Simulation summary

Within SevenNet-0 (machine-learned potential), Na2SiSO6 (space group R3, #146) is found to have a ΔHf of -1.71 eV atom⁻¹.
Nb2Mo3Si (space group Cmmm, #65) was studied in vdW-DF3-opt1, where its ΔHf equals -0.15 eV atom⁻¹.
Within WC, Cu2ScGaSe4 (space group I-42m) (remark: doubtful: it includes the strain energy of another functional's geometry) is found to have a ΔHf of -0.68 eV atom⁻¹.
ScZrTi2Sb2 (space group I4mm, #107) was studied in r2SCAN, where its ΔHf equals -0.77 eV atom⁻¹.
As measured, LiTaO3 (R3c) has a formation enthalpy of -1416 kJ/mol (rhombohedral, powder, 298 K, oxide melt solution calorimetry with thermochemical cycle). LiNbO3-type LiTaO3 was studied in r2SCAN, where its ΔHf equals -2.95 eV atom⁻¹.
WRu3Si4 (space group R3) was studied in BEEF-vdW, where its ΔHf equals -0.46 eV atom⁻¹.
Ba2Sb2O5 (space group P21/c) was studied in PBEsol, where its ΔHf equals -2.10 eV atom⁻¹.
Ge5S3Se2 (space group C2/m, #12) was studied in PET-OMAD-S (machine-learned potential), where its ΔHf equals -0.26 eV atom⁻¹.
CaBiSe3 (space group C2/m, #12) was studied in PET-OMAD-S (machine-learned potential), where its ΔHf equals -0.85 eV atom⁻¹.
Within r2SCAN, CuHg2AlS4 (space group I-42m, #121) is found to have a ΔHf of -0.59 eV atom⁻¹.
Within SevenNet-0 (machine-learned potential), B3AlP3As (space group Amm2) is found to have a ΔHf of -0.18 eV atom⁻¹.
Sn2STeSe2 (space group Cm, #8) was studied in rVV10, where its ΔHf equals -0.19 eV atom⁻¹.
Within r2SCAN, Li8PoTe3 (space group Pm-3m, #221) is found to have a ΔHf of -1.15 eV atom⁻¹.
BaAg2VS4 (space group I222, #23) was studied in BLYP, where its ΔHf equals -1.04 eV atom⁻¹.
Within vdW-DF2, Cs2RbMg3H9 (space group R-3m) is found to have a ΔHf of -0.40 eV atom⁻¹.
Within LDA, W3VC2N2 (space group R-3m) (remark: doubtful: it includes the strain energy of another functional's geometry) is found to have a ΔHf of -0.41 eV atom⁻¹.
Zr2TiCu (space group P4/mmm) was studied in r2SCAN, where its ΔHf equals -0.07 eV atom⁻¹.
Within r2SCAN, Lu2Pd2Si (space group Immm, #71) is found to have a ΔHf of -0.91 eV atom⁻¹.
Within rVV10, Pb2SnBr6 (space group R-3m) is found to have a ΔHf of -1.14 eV atom⁻¹.
BaRhAl2 (space group R-3m, #166) was studied in PBEsol, where its ΔHf equals -0.53 eV atom⁻¹.
Y4CuAg3Sn2 (space group Cm, #8) was studied in GAM (remark: doubtful: it relaxed to a cell whose proportions differ from the given one's by over 8%), where its ΔHf equals -0.26 eV atom⁻¹.
Within PBEsol, TaW2Mo2C5 (space group P3m1, #156) is found to have a ΔHf of -0.24 eV atom⁻¹.
Within HSE06, W2O2ClF5 (space group C2/m, #12) (remark: doubtful: it includes the strain energy of another functional's geometry) is found to have a ΔHf of -2.16 eV atom⁻¹.
MgTiZn (space group P4/nmm, #129) was studied in MACE-MPA-0 (machine-learned potential) (remark: doubtful: it relaxed to a cell whose proportions differ from the given one's by over 8%), where its ΔHf equals -0.11 eV atom⁻¹.